DFT results

Task: estimate the BLYP result for C54 TiSi2 [Fddd] (+1% biaxial strain in the (001) plane).
Answer: atomic volume 15 Å³ per atom
In experiments on unstrained TiSi2 (Fddd), the volume is 14.14 Å³/atom (diffraction).